{"formula": "HfPtSi", "sg": "F-43m, No. 216", "case": "pressure: 7.5 GPa", "xc": "r2SCAN meta-GGA", "calculated min. direct gap [eV]": 2.538}
{"formula": "CsYLuF7", "sg": "Amm2, No. 38", "xc": "HSE06 hybrid DFT", "calculated min. direct gap [eV]": 8.877}
{"formula": "K2ThCu2S4", "sg": "C2/m, No. 12", "case": "pressure: 6 GPa", "xc": "HISS", "calculated min. direct gap [eV]": 2.121, "lab value": "K2ThCu2S4 (C2/m) at ambient pressure: band gap 2.17 eV (optical measurement)"}
{"formula": "K3LuBr6", "sg": "C2/m", "xc": "GGA-PBEsol", "remark": "doubtful: two programs disagree under PBEsol", "calculated min. direct gap [eV]": 4.357}
{"formula": "Mg3BeN2O", "sg": "P4/mmm, No. 123", "xc": "r2SCAN meta-GGA", "calculated min. direct gap [eV]": 1.972}
{"formula": "Mg2AgInSe4", "sg": "I-42m, No. 121", "xc": "HSE06 hybrid DFT", "calculated min. direct gap [eV]": 2.188, "mh* (harmonic average over directions) [m0]": 0.432, "GH [GPa]": 16.02, "Hill Young's modulus EH [GPa]": 43.28, "elastic constant C11 [GPa]": 62.00, "elastic constant C12 [GPa]": 42.72}
{"formula": "RbScIn2I6", "sg": "R3, No. 146", "xc": "HISS+SOC", "calculated min. direct gap [eV]": 2.836}
{"formula": "SrSc2O4", "sg": "C2/m", "xc": "HSE06+D3(BJ)", "calculated min. direct gap [eV]": 5.121}
{"formula": "CdBeZn2S4", "sg": "P3m1", "case": "+4.5% shear strain between [1-100] and [0001]", "xc": "HSE06 hybrid DFT", "calculated min. direct gap [eV]": 2.929}
{"formula": "Mg3NBi", "sg": "Pm-3m, No. 221", "xc": "GGA-PBEsol", "calculated min. direct gap [eV]": 0.867}
{"formula": "K2HSI", "sg": "P21/m", "xc": "LDA+SOC", "calculated min. direct gap [eV]": 3.057}
{"formula": "Cd2Zn2Se3Te", "sg": "R3m", "xc": "r2SCAN meta-GGA", "calculated min. direct gap [eV]": 0.898}